DFT-PBEsol run on FeSi-type RuSi in P213, +1.5% uniaxial strain along [001] finished: calculated band-gap energy = 0.15 eV [expt.: unstrained RuSi (P213): band gap = 0.26 eV (electrical transport)]
WC run on tetragonal CoLaSi in I4_1md, #109 finished: volume per atom = 19.6 A^3/atom